Calculated properties

TM run on FePd₇ in #225 finished: density of states within about 0.2 eV of the Fermi energy = 1.167 states/eV per atom, electron spin polarization in an energy window around E_F = -48.78 %, maximum local spin moment = 3.378 μ_B
HSE06 run on MgSn₃Sr in #119 finished: heat of formation = -0.3 eV atom⁻¹
HSE06 run on NaAlSnTeSe3 in P1, at 6 GPa finished: computed minimum direct band gap = 2.594 eV
PBEsol run on LaSiZn in #129 finished: mean atomic volume = 22 Å^3/atom
PET-OMAD-S (machine-learned potential) run on Mg2Hf2Pd in I4/mmm finished: mean atomic volume = 20 Å^3/atom
PBEsol run on otavite (CCdO₃) in #167 finished: bulk modulus K = 103 GPa [experiment: bulk modulus 97 GPa (calcite structure, powder, 300 K, high-pressure energy-dispersive XRD)]
HSE06 run on AlGePt₆ in #121 finished: mean atomic volume = 15 Å^3/atom
PET-MAD-S 1.6 (machine-learned potential) run on Al₂Ba₂GeSiZn₄ in #38, -2.25% uniaxial strain along [001], other dimensions held finished: lowest optical-branch frequency at the BZ center (negative for an imaginary mode) = 39.15 1/cm
r2SCAN run on Ba₂MgSi in #38, on the lattice of Ba2AlSi finished: avg. NN distance r_NN = 3.057 Å, average of the 2 shortest interatomic distances from the Mg site = 2.628 Å
PBEsol run on NbFePtPd in I-4m2 finished: heat of formation = -0.3 eV atom⁻¹
PBEsol run on CdCsO₄RbZn₂ in #8 finished: frequency of the highest optical mode at Γ in the computed cell = 465.3 1/cm
LAK run on OV₂ in #164, on the lattice of Ti2O finished: computed bandgap energy = 0.0 eV
WC run on MgNOSc in #123, +2.4% uniaxial strain along [001] finished: strain-induced change in total energy = 5.255 meV atom⁻¹, uniaxial stress σ (positive in tension) = 6.196 GPa
r2SCAN run on Sc6CuAuIn4 in I4/mmm, -3% biaxial strain in the (001) plane finished: density of states within about 0.4 eV of the Fermi energy = 0.799 states/eV per atom, mean in-plane stress (negative in compression) = -2.075 GPa
HSE06 run on AuBr₂ClRb₄ in #10 finished: computed bandgap energy = 4.0 eV
r2SCAN run on As₃In₂Na₆P in #8 finished: CBM effective mass = 0.12 m_e
PBEsol run on ordered Zn₀.₅Hg₀.₅Te in #156 (remark: without LO-TO splitting) finished: highest-frequency Γ mode without LO–TO splitting = 172 1/cm
PBEsol run on Ag₂Pd₃PtS₆ in #164, at 4 GPa finished: computed bandgap energy = 0.2 eV
HSE06 run on Sr3GeO5 in P-43m, at 5 GPa finished: mean atomic volume = 16 Å^3/atom
SevenNet-l3i5 (machine-learned potential) run on TlAlPAs in R3m finished: bulk modulus K = 54 GPa
HSE06 run on Mn₂Ni₉Sn in #164 finished: mean atomic volume = 12 Å^3/atom
SG4 run on beta-Si3N4 in P63/m, -2% uniaxial strain along [0001] finished: strain-induced change in total energy = 6.761 meV atom⁻¹, uniaxial stress σ (positive in tension) = -10.36 GPa
PBEsol run on C₂VW in #25 (remark: without LO-TO splitting) finished: highest-frequency Γ mode without LO–TO splitting = 650 1/cm
MS-PBEl run on CdSnS2 in P4/mmm finished: mean atomic volume = 23 Å^3/atom